Calculations on L12 Pd<sub>3</sub>Au with EAM (force field) yield a shear modulus (VRH average) of 41.52 GPa, a VRH-averaged elastic modulus E of 115.8 GPa, a mixing energy relative to Au and Pd in the Fm-3m structure of -29.40 meV per atom, a Poisson's ratio from the Hill-averaged bulk and shear moduli of 0.394, a longitudinal wave velocity of the polycrystalline aggregate of 4.114 km/s and a transverse elastic wave velocity in the polycrystal of 1.720 km/s.
With GLLB-SC, we obtain for a (0001) slab of corundum-type gallium oxide (9.0-Å-thick slab) a theoretical electronic band gap of 5.39 eV. Experiment gives bulk Ga2O3 (α, corundum, R-3c) a band gap of 5.1 eV.
With optB88-vdW+U, we obtain for N substituting for O (site 1 of 8) in MgZnO2 (P3m1) (12.5% N) (remark: doubtful: the moment doesn't fit the electron count, so bands are partly filled on this k-mesh) a total magnetic moment per cell of 0.740 Bohr magnetons and a largest local magnetic moment (spin contribution) of 0.416 Bohr magnetons.
Calculations on a (010) slab of MgSiP<sub>2</sub> (magnesium silicon phosphide) (#33) (8.1-Å-thick slab) with PET-OMAD-S (machine-learned potential) yield an E<sub>surf</sub> of 0.77 J m⁻².
Calculations on the (100) surface of Zr2O2STe (P21) (5.8 Å film) with LDA yield a theoretical minimum direct energy gap of 0.928 eV.
Calculations on the (11-20) surface of K2Sn2AsSb (P3m1) (6.5 Å film) with PBE0@PBE yield a theoretical electronic band gap of 1.41 eV.
With HSE03, we obtain for a (10-10) slab of wurtzite indium phosphide (3.6-Å-thick slab) a theoretical minimum direct energy gap of 2.264 eV. As measured, InP (P63mc) has a band gap of 1.42 eV (nanostructure, 300 K, photoluminescence).
With PBE, we obtain for neutral C<sub>i</sub> in 15R-silicon carbide (#160) (40 atoms per supercell) (remark: doubtful: the moment doesn't fit the electron count, so bands are partly filled on this k-mesh) a total magnetic moment per cell of 0.998 Bohr magnetons and a largest local magnetic moment (spin contribution) of 0.522 Bohr magnetons.
Calculations on WGeSi (#107) with PBEsol yield a compression modulus of 213 GPa.
Calculations on a (010) slab of MnP-type chromium phosphide (6.0-Å-thick slab) with r²SCAN (remark: doubtful) yield an E<sub>surf</sub> of 2.24 J m⁻².
With PBEsol, we obtain for AuTlSe2 (I-4m2) a mean atomic volume of 24.4 A^3/atom.
Calculations on Ge<sub>5</sub>SiN<sub>8</sub> (#82) with LDA yield a shear modulus (VRH average) of 111.0 GPa, a VRH-averaged elastic modulus E of 284.5 GPa, a single-crystal elastic constant C11 of 296.6 GPa and a single-crystal elastic constant C12 of 175.1 GPa.